* CoScTe (F-43m, #216): DFT (PBEsol) E_form -0.87 eV atom⁻¹
* Ti3NbSi4 (Pmmm, #47), Ti_Nb^× center, biaxial ε∥ = +1%, (001) plane in the ordered lattice's basis, cell size 32 atoms: DFT (PBEsol) N(E) within ~0.4 eV of EF 0.625 states/eV per atom
* rock-salt CrN (Fm-3m): DFT (PBE) (remark: not the ground state) net magnetic moment μ 1.05 Bohr magnetons per atom
* AlBNP (Cm, #8): DFT-LDA N(E) within ~0.2 eV of EF 0.130 states/eV per atom
* KYPt2P2 (Pmm2), neutral H interstitial, 24-atom cell: DFT (PBE) N(E) within ~0.4 eV of EF 0.465 states/eV per atom
* GaAlP2 (P3m1): SevenNet-0 (machine-learned potential) cell volume per atom 20.9 Å3/atom
* SnMgN2 (R3m, #160), (11-20) surface plane, 5.1 Å thick: DFT (r2SCAN) ionization energy 5.04 eV
* Al2AsN (Cm): DFT-LDA N(E) within ~0.4 eV of EF 0.063 states/eV per atom
* Ga2Al2Eu (I4/mmm, #139): DFT (r2SCAN) net magnetic moment μ 1.41 Bohr magnetons per atom; vs experiment: saturation moment per atom = 1.4 μB (tetragonal ordered BaAl4-type, Al on 4d and Ga on 4e, single crystal, 1.8 K, magnetisation isotherms up to 7 T)
* Na2ClBr (R-3m, #166), (10-10) surface plane, 10.8 Å thick: DFT (PBE) electron affinity (EA) 2.47 eV
* In4HgMgS8 (F-43m, #216): DFT (PBEsol) E_form -0.69 eV atom⁻¹
* CaPbZrTiO6 (Pm): DFT (PBEsol) ρ 6.014 g/cm³, ⟨dNN⟩ 2.012 angstrom, lattice parameter a 4.308 angstrom, unit cell dimension b 3.928 angstrom, lattice parameter c 7.870 angstrom, β angle of the conventional unit cell 90.22 °
* HgCdZn4S6 (Pm, #6): DFT (PBEsol) ρ 5.039 g/cm³, ⟨dNN⟩ 2.354 angstrom, lattice parameter a 6.785 angstrom, unit cell dimension b 3.887 angstrom, lattice parameter c 9.583 angstrom, β angle of the conventional unit cell 90.51 °
* B2 RuSc, (110) surface plane, 18.2 Å thick: DFT (PBE) WF 4.09 eV
* MoZrN2 (P-6m2, #187): DFT-LDA N(E) within ~0.2 eV of EF 0.265 states/eV per atom, Fermi velocity averaged over the Fermi surface 2.564 10⁵ m/s
* Heusler SnCo2V: DFT (PBE) lattice parameter a 6.016 angstrom, ρ 8.771 g/cm³, ⟨dNN⟩ 2.605 angstrom, mean interatomic distance between cobalt and its 8 nearest neighbouring atoms 2.605 angstrom; vs experiment: a = 5.994 Å (diffraction)
* W3TaTi2 (P3m1, #156), (11-20) surface plane, 9.0 Å thick: DFT-LDA N(E) within ~0.2 eV of EF 1.198 states/eV per atom
* Zn2CuNi (Pmmm, #47), V_Zn^× center, 32-atom simulation cell, with respect to the elemental phases: SevenNet-l3i5 (machine-learned potential) defect formation enthalpy ΔHf 1.47 eV
* Sb2Se3 (Pnma, #62), two-dimensional (2D) nanosheet, 2-layer-thick film: HSE06@PBE ionization energy 5.24 eV; vs experiment: Sb2Se3 (orthorhombic, Pbnm setting, Pnma): ionisation energy = 5.13 eV ((100) face, XPS valence band edge and secondary electron cut-off)
* TaNbN (P31m): MACE-MPA-0 (machine-learned potential) cell volume per atom 13.7 Å3/atom
* ZrSnS4 (P2/m), sheet, 3 layers: PBE+D3(BJ) calculated energy band gap 0.17 eV
* RuWO4 (P-421m, #113), (100) surface plane, 7.1 Å thick: DFT (r2SCAN) (remark: doubtful: it includes the strain energy of another functional's geometry) surface energy γ 1.46 J m-2
* Ti3TaSi4 (Pmmm, #47): DFT (PBEsol) lattice parameter a 3.552 angstrom, unit cell dimension b 4.332 angstrom, lattice parameter c 7.541 angstrom
* AlGaSb2 (P3m1, #156), (11-20) surface plane, 6.6 Å thick: DFT (PBE) ionization energy 4.98 eV